OFR2 run on Nb1 O6 Sn1 Ta1 in Cm, (001)-plane biaxial strain: +1% finished: calculated minimum direct band gap = 2.272 eV
DFT (PBEsol) run on dipotassium tungstate in I-42m finished: calculated minimum direct band gap = 4.617 eV
GW (G0W0@r2SCAN) run on Hg2 Mg1 Se5 Zn2 in I-4m2 finished: calculated minimum direct band gap = 1.348 eV
DFT (PBEsol) run on Cd1 K1 Rb1 Se4 Zn2 in Cm, at the lattice parameters of KRbMgZn2Se4 finished: calculated minimum direct band gap = 1.378 eV
MN12-SX run on Bi2 Ca2 S1 Sr2 in I4/mmm, under uniaxial strain of -1.5% in the [001] direction finished: calculated minimum direct band gap = 1.704 eV
TASK run on Cd2 Mg1 S1 Te2 in Cm finished: calculated minimum direct band gap = 2.449 eV
DSH run on AlSb in F-43m, +1.5% shear strain between [110] and [001] finished: calculated minimum direct band gap = 2.252 eV; vs expt.: unstrained AlSb (zincblende, F-43m): smallest direct gap 2.22 eV (298 K, electroreflectance)
GW (G0W0@r2SCAN) run on Hg1 O6 Si2 Zn1 in R3 finished: calculated minimum direct band gap = 3.882 eV
hybrid DFT (HSE06) run on C2 N2 S2 Sn1 in P-1 finished: calculated minimum direct band gap = 3.253 eV; vs expt.: optical gap 3.37 eV (powder, diffuse reflectance)
r2SCAN50 run on Cd4 Se1 Te5 Zn2 in P3m1, (0001)-plane biaxial strain: -1.5% finished: calculated minimum direct band gap = 3.654 eV
hybrid DFT (HSE06) run on zinc-blende cadmium selenide, under uniaxial strain of -1.6% in the [111] direction finished: calculated minimum direct band gap = 1.460 eV; vs expt.: unstrained CdSe (sphalerite, F-43m): band gap 1.7 eV (300 K, direct)
GW (G0W0@r2SCAN) run on strontium telluride in P63/mmc, under uniaxial strain of +1.2% in the [11-20] direction finished: calculated minimum direct band gap = 3.538 eV; vs expt.: unstrained SrTe (Fm-3m): smallest direct gap 3.6 eV (optical spectroscopy)
SOGGA run on Al3 As6 Bi1 Ga2 in P3m1 (remark: doubtful: the gap is so narrow that the bands may be crossed or inverted) finished: calculated minimum direct band gap = 0.574 eV
LDA (VWN) run on Ag3 Fr1 S2 in P-3m1 finished: calculated minimum direct band gap = 2.151 eV
DFT (PBEsol) run on h-magnesia, 2 GPa finished: calculated minimum direct band gap = 3.357 eV; vs expt.: MgO (rock-salt, Fm-3m) at ambient pressure: band gap 8.0 eV (approximate value)
hybrid DFT (HSE06) run on RbScTe2 in P63/mmc, +0.8% biaxial strain in the (0001) plane finished: calculated minimum direct band gap = 2.358 eV